First-principles data

triclinic CuCoP2O7 (P1)
functional: r²SCAN+U
maximum spin moment within an atomic sphere: 2.57 μB

tetragonal BaSr3Zn4 (P4/mmm)
functional: DFT-r2SCAN
ρλ figure of merit along the worst transport axis: 18.0 ×10⁻¹⁶ Ω m²

tetragonal La4Zn3Bi8 (I-42m)
functional: r²SCAN+rVV10
per-atom electron population of the occupied La(5d) states: 2.2
per-atom electron population of the occupied La(4f) states: 0.2
lanthanum 4f band centre (filled states only, Fermi level at zero): -1.57 eV
per-atom electron population of the occupied Zn(3d) states: 10
zinc 3d band centre (filled states only, Fermi level at zero): -8.13 eV
per-atom electron population of the occupied Bi(6s) states: 1.7

tetragonal MnRhAs (P4/nmm)
functional: DFT-r2SCAN
maximum spin moment within an atomic sphere: 2.93 μB
experiment: MnRhAs (hexagonal Fe2P-type, P-62m): ordered moment = 3.55 μB (for Mn, 6 K, neutron diffraction)

La2MgFeO6 (C2/m)
functional: r²SCAN+U
energy separation to the next valence band of the same spin: 0.52 eV

orthorhombic SrAg2F4 (Cmmm)
functional: DFT-r2SCAN
Bader partial charge averaged over Ag sites: 0.75 e
Bader partial charge averaged over Sr sites: 1.71 e
Bader partial charge averaged over F sites: -0.80 e

monoclinic Ra3Pb(SO4)4 (Pm)
functional: DFT-r2SCAN
ΔE_hull: 7 meV per atom
atomization energy per atom: 4.89 eV/atom
D_calc: 5.89 g/cm³
ΔHf (incl. SOC): -2.183 eV/atom

monoclinic KTl2GaI4 (P2/m)
functional: r²SCAN+rVV10
absolute value of eQV_zz/h at the gallium nucleus: 0.779 MHz
highest-frequency Ga NQR line: 0.389 MHz

orthorhombic Y3AgZn (Cmcm)
functional: DFT-r2SCAN
Bader partial charge averaged over Y sites: 1.17 e
Bader partial charge averaged over Ag sites: -1.79 e
Bader partial charge averaged over Zn sites: -1.58 e

triclinic C10H12N2O3S (P-1)
functional: r²SCAN+rVV10
ΔE_hull: 211 meV per atom
atomization energy per atom: 4.76 eV/atom
D_calc: 1.56 g/cm³

orthorhombic Tl2MgBrCl3 (Immm)
functional: r²SCAN+rVV10
electric field gradient (EFG) Vzz at bromine nuclei: 9.87 ×10²¹ V/m²
electric field gradient asymmetry η at the bromine nucleus: 0.25
absolute value of eQV_zz/h at the bromine nucleus: 73.7 MHz
highest-frequency Br NQR line: 37.2 MHz

rhombohedral Sr3Mg2Al7 (R-3m)
functional: DFT-r2SCAN
C11: 99.4 GPa
C12: 20.6 GPa
C13: 28.0 GPa
C33: 109 GPa
C44: 40.1 GPa
C14: -1.2 GPa